Calculated properties

WC gives NaLiNb₂O₆ (sodium lithium niobium oxide) (R3) a volume of 11.4 Å³/atom.

DFT (PBEsol) gives HgMgSe₂ (mercury magnesium selenide) (P6₃mc) a volume of 27.6 Å³/atom.

DFT (PBE) predicts that YH₂F (P4/mmm) has a volume of 19.8 Å³/atom.

r2SCAN meta-GGA predicts that Cu₂ZnSnS₃Se (P1) (+1.2% uniaxial strain along [010]) has a volume of 20.7 Å³/atom.

As measured, MoP (P-6m2) has a volume of 14.35 Å³/atom (diffraction). MACE-MPA-0 (machine-learned potential) predicts that MoP (molybdenum phosphide) (P6₃/mmc) has a volume of 14.2 Å³/atom.

In experiments on unstrained Ni6BSi2 (P-62m), the volume is 10.38 Å³/atom (diffraction). DFT (PBEsol) gives Ni₆BSi₂ (P6̄2m) (+0.8% uniaxial strain along [0001]) a volume of 10.0 Å³/atom.

MACE-MPA-0 (machine-learned potential) predicts that MnRu3 (Pmmm) has a volume of 13.6 Å³/atom.

Experiment gives unstrained Cu6Sn5 (C2/c) a volume of 17.78 Å³/atom (diffraction). DFT (PBEsol) gives monoclinic Cu₆Sn₅ (+2% biaxial strain in the (001) plane) a volume of 17.8 Å³/atom.

DFT (PBEsol) predicts that Ga₅AlN₆ (gallium aluminum nitride) (Cm) (-2.4% biaxial strain in the (001) plane) has a volume of 10.9 Å³/atom.

MACE-MPA-0 (machine-learned potential) predicts that ZrTi₄N₅ (zirconium titanium nitride) (I4/m) (+1% biaxial strain in the (001) plane) has a volume of 10.3 Å³/atom.

PET-MAD-S 1.6 (machine-learned potential) predicts that intermetallic NiMoAl₁₀ (P312) (-1.5% biaxial strain in the (0001) plane) has a volume of 14.4 Å³/atom.

DFT (PBEsol) gives TiHfGe₂Si₂ (C2) a volume of 15.7 Å³/atom.

As measured, YCo5 (P6/mmm) has a volume of 14.06 Å³/atom (diffraction). DFT (PBEsol) gives intermetallic YCo₅ (P6/mmm) a volume of 13.2 Å³/atom.

r2SCAN meta-GGA gives GaAl₃S₄ (gallium aluminum sulfide) (I4̄2m) (at 7.5 GPa) a volume of 17.9 Å³/atom.

DFT (PBE) predicts that Sr₂HfMnO₆ (strontium hafnium manganese oxide) (P4/mmm) (-1% uniaxial strain along [001]) (remark: not the ground state) has a volume of 12.8 Å³/atom.

Measurements on Li3P (P63/mmc) find a volume of 14.63 Å³/atom (167 K, diffraction). MS2 predicts that hexagonal Li3P (P63/mmc) has a volume of 14.1 Å³/atom.

DFT (PBEsol) gives FeBiI (Pmn21) a volume of 23.7 Å³/atom.

DFT (PBE) gives SnSiO₄ (Cmmm) (+1% uniaxial strain along [100]) a volume of 10.3 Å³/atom.

SevenNet-0 (machine-learned potential) gives La2MnAlO6 (P4/mmm) (at 8 GPa) a volume of 11.2 Å³/atom.

r2SCAN meta-GGA gives Ba₃SrZr₂O₈ (barium strontium zirconium oxide) (Amm2) a volume of 16.6 Å³/atom.

SevenNet-0 (machine-learned potential) predicts that CoNi₃Si₈ (cobalt nickel silicide) (R3̄m) has a volume of 13.2 Å³/atom.

DFT (PBEsol) predicts that GaNiO₃ (gallium nickel oxide) (R3̄) (remark: not the ground state) has a volume of 9.3 Å³/atom.

MACE-MPA-0 (machine-learned potential) gives ScPb₂TaO₆ (scandium lead tantalum oxide) (Amm2) (+0.5% uniaxial strain along [001]) a volume of 14.3 Å³/atom.

MACE-MPA-0 (machine-learned potential) gives intermetallic WCo₃PtNi₃ (P4̄m2) a volume of 12.0 Å³/atom.

Experimentally, CaCO3 (R-3c) has a volume of 12.26 Å³/atom (diffraction). r2SCAN meta-GGA predicts that CaCO3 (P321) has a volume of 12.4 Å³/atom.

As measured, ZrC (Fm-3m) at ambient pressure has a volume of 12.98 Å³/atom (298 K, diffraction). DFT-LDA gives rocksalt ZrC (Fm3̄m) (at 20 GPa) a volume of 11.6 Å³/atom.

As measured, FeNi (P4/mmm) has a volume of 11.49 Å³/atom (diffraction). DFT (PBEsol) predicts that FeNi (Pmmn) has a volume of 10.8 Å³/atom.

r2SCAN meta-GGA predicts that Mg2LiGe (F-43m) has a volume of 18.5 Å³/atom.

PET-OMat-S (machine-learned potential) gives CrNbCSi (R3m) a volume of 12.7 Å³/atom.

Experiment gives CdCl2 (R-3m) a volume of 24.94 Å³/atom (diffraction). MACE-MPA-0+D3(BJ) (machine-learned potential) gives CdCl₂ (cadmium chloride) (R3̄m) a volume of 24.7 Å³/atom.

SevenNet-l3i5 (machine-learned potential) predicts that Al₂PAs (P3m1) (-1.6% uniaxial strain along [0001]) has a volume of 21.9 Å³/atom.

DFT (PBE) gives InGaAsSb (Pm) a volume of 29.8 Å³/atom.